WIrCu (P4/nmm, No. 129) by DFT (PBEsol) → incompressibility 265 GPa
orthorhombic SiS2 (Ibam), -3% uniaxial strain along [100] by PET-MAD-S 1.6+D3(BJ) (machine-learned potential) → volume per atom 24.3 Å^3/atom [experiment: unstrained SiS2 (Ibam): volume = 24.65 Å³/atom (diffraction)]
wurtzite cadmium(II) telluride (P63mc, No. 186), shear strain of +4.5% between the [11-20] and [1-100] directions by bond-order (force field) (remark: without LO-TO splitting) → ω_max(Γ) 185 1/cm [experiment: unstrained CdTe (F-43m): highest zone-centre phonon = 141 cm⁻¹ (Raman scattering)]
Mo2RhCu (Pmmm, No. 47) by DFT (PBEsol) → wavenumber of the lowest-lying optical phonon at the Brillouin zone centre (negative if imaginary) 120.0 1/cm, electron-phonon coupling constant λ 0.550, electron mean free path λ (300 K) 6.855 nm
LuY3Ag2 (P4/mmm, No. 123) by rSCAN → DOS near EF (about ±0.2 eV) 0.940 states/eV per atom
ZrGa (P4/mmm, No. 123) by r2SCAN meta-GGA → (ρλ)_ab 8.155 10⁻¹⁶ Ω m², bulk resistivity × MFP, c direction 14.71 10⁻¹⁶ Ω m²
In3AlPSb3 (Amm2, No. 38), in the unit cell of In3AlAsSb3 by HSE06 hybrid DFT (remark: without LO-TO splitting) → ω_max(Γ) 319 1/cm
A15 wolfram, under biaxial strain of -1.2% in the (110) plane by r2SCAN meta-GGA → volume per atom 15.9 Å^3/atom [experiment: unstrained W (Pm-3n): volume = 16.42 Å³/atom (diffraction)]
Mg5ZnO6 (Amm2, No. 38) by HSE06 hybrid DFT → calculated band-gap energy 3.88 eV
NaLi5 (P-62m, No. 189) by DFT (PBEsol) → volume per atom 22.8 Å^3/atom
BeSe2 (C2/m, No. 12) by DFT (PBEsol) → calculated band-gap energy 0.00 eV
RhNiSi4 (R-3m, No. 166) by PET-OMat-S (machine-learned potential) (remark: without LO-TO splitting) → ω_max(Γ) 372 1/cm
Pd2In3 (P-3m1, No. 164), under biaxial strain of -0.8% in the (0001) plane by TM → DOS near EF (about ±0.2 eV) 0.285 states/eV per atom
Na2TaBiO6 (R3, No. 146), under biaxial strain of -1.6% in the (10-10) plane by r2SCAN meta-GGA (remark: without LO-TO splitting) → ω_max(Γ) 847 1/cm
Ba6Sr2MgCa3 (Imm2, No. 44) by r2SCAN meta-GGA → wavenumber of the lowest-lying optical phonon at the Brillouin zone centre (negative if imaginary) 22.76 1/cm
TaMoRuPt (Pmmm, No. 47) by r2SCAN meta-GGA → volume per atom 15.4 Å^3/atom